Calculated properties

- w-boron nitride (P63mc, no. 186): optB88-vdW Debye temperature derived from elastic moduli 1898 K [lab value: Debye temperature = 1400 K (wurtzite, 300 K)]
- GeN4SiZn2 (Pc, no. 7), -3% (010) biaxial strain: DFT-PBEsol distance from Zn to its farthest first-shell neighbor 2.020 Å, strain perpendicular to the (010) plane 2.125 %
- TaMoSn2S8 (Pmm2): r2SCAN+D3(BJ) distance from Ta to its farthest first-shell neighbor 2.474 Å
- C3Si2Zr (P63mc, no. 186): PET-MAD-S 1.6 (machine-learned potential) min. optical phonon freq. at Γ (imag. as negative) 27.07 cm-1
- Ge2TiZr (Amm2, no. 38), uniaxial [100] strain of +0.75%: AM05 mean density of states in a window of roughly ±0.2 eV centred on EF 0.482 states/eV per atom
- BaO6PbZr2 (I-42m, no. 121): HSE06@PBE theoretical smallest direct gap 5.103 eV
- AgHf2IrSn2 (R3m, no. 160), uniaxial [1-100] strain of -1.6%: DFT (LDA) volume per atom 21 A^3/atom
- Li2MgO6Si2 (R-3, no. 148), under 12 GPa pressure: PET-OMAD-S (machine-learned potential) volume per atom 8 A^3/atom
- alpha-PbO2-type stannic oxide (Pbcn, no. 60): rigid-ion Morse (force field) volume per atom 12 A^3/atom [lab value: SnO2 (P42/mnm): volume = 11.91 Å³/atom (diffraction)]
- CdS3SeZn3 (Pm, no. 6), +0.5% (001) biaxial strain: Stillinger-Weber (force field) E_strained − E_unstrained 0.438 meV/atom, mean in-plane stress (negative in compression) 0.646 GPa
- NbP2O6 (Pbca): SevenNet-l3i5 (machine-learned potential) min. optical phonon freq. at Γ (imag. as negative) -247.6 cm-1
- In3N8Sc4Y (Pm, no. 6), +0.8% (001) biaxial strain: PET-MAD-S 1.6 (machine-learned potential) E_strained − E_unstrained 2.044 meV/atom, mean in-plane stress (negative in compression) 3.313 GPa